DFT results

Within DFT-PBE, PbCs4CTe (space group R3m, #160) is found to have a volume of 58.5 Å³ per atom.
La2TiScO6 (space group P4/mmm) was studied in DFT-PBEsol, where its density equals 6.196 g/cm³, its mean distance to the nearest neighbour equals 2.132 Å, its lattice constant a equals 3.969 Å, its lattice constant c equals 7.937 Å and its mean distance from the Sc site to its 6 nearest neighbours equals 2.003 Å.
Within DFT-r2SCAN, Al2YScN4 (space group P4/mmm, #123) is found to have a volume of 11.1 Å³ per atom.
gamma′-AlNi3 (space group Pm-3m) was studied in DFT-PBEsol, where its density of states within about 0.2 eV of the Fermi level equals 0.904 states/eV per atom, its spin polarisation near the Fermi level equals -39.08 %, its largest spin moment on one atom equals 0.239 μB, its Drude plasma energy (mean over directions) equals 4.392 eV and its resistivity times mean free path, ρλ (mean over directions) equals 9.495 10⁻¹⁶ Ω m². In the lab, it shows an ordered moment of 0.075 μB (cubic Cu3Au type (L1_2), for Ni, magnetisation).
CoMnNbSc (space group P4mm, #99) was studied in DFT-PBEsol, where its density equals 7.319 g/cm³, its mean distance to the nearest neighbour equals 2.604 Å, its lattice constant a equals 3.052 Å, its lattice constant c equals 6.131 Å and its mean distance from the Nb site to its 8 nearest neighbours equals 2.583 Å.
Zr2SrBaO6 (space group Fm-3m, #225) was studied in DFT-PBE (remark: without LO-TO splitting), where its highest zone-center phonon frequency equals 796 cm⁻¹.
Cu2OSe (space group P3m1, #156) was studied in DFT (LDA), where its volume equals 14.2 Å³ per atom.
Ni2La2Mg (space group P4/mbm, #127) (+2% biaxial strain in the (001) plane) was studied in DFT-PBEsol, where its calculated band gap equals 0.00 eV.
Within DFT-r2SCAN, Rb2AgInCl6 double perovskite (space group Fm-3m) (-1.5% biaxial strain in the (001) plane, other dimensions held) (remark: doubtful) is found to have a hole mass (harmonic mean over directions) of 0.650 m_e.
Within CHGNet 0.3.0 (machine-learned potential), hcp palladium (+2.25% shear strain between [1-100] and [0001]) is found to have a lowest optical phonon at the zone centre (negative if imaginary) of 66.57 cm⁻¹.
AlNbHf3Si3 (space group Pm, #6) was studied in DFT-PBEsol, where its formation energy equals -0.74 eV per atom.
Within PET-MAD-S 1.6 (machine-learned potential), Cu2Zn (space group I4/mmm, #139) is found to have a lowest optical phonon at the zone centre (negative if imaginary) of 192.6 cm⁻¹.
Within DFT-r2SCAN, Mn7MgO8 (space group Cm, #8) is found to have a net magnetic moment of 0.31 μB per atom.
Within MACE-MPA-0 (machine-learned potential), NbRuN2 (space group P3m1, #156) (remark: without LO-TO splitting) is found to have a highest zone-center phonon frequency of 453 cm⁻¹.
Within DFT (LDA), GaAlSc2O6 (space group R3, #146) (+2.4% biaxial strain in the (0001) plane) is found to have a mean electron effective mass of 0.59 electron masses.
Within PET-OMat-S (machine-learned potential), Mn3Li2SbO8 (space group C2/m, #12) is found to have a volume of 11.4 Å³ per atom.